DFT results

At the HSE06 hybrid DFT level, ZnIn2SiN4 [I-42m] shows a theoretical bandgap of 2.1 eV. At the HSE06 with spin-orbit coupling level, LaTe3 [Cmcm] shows a theoretical bandgap of 0.0 eV. Experiment gives LaTe3 (Cmcm) a band gap of 0 eV (a metal, no gap).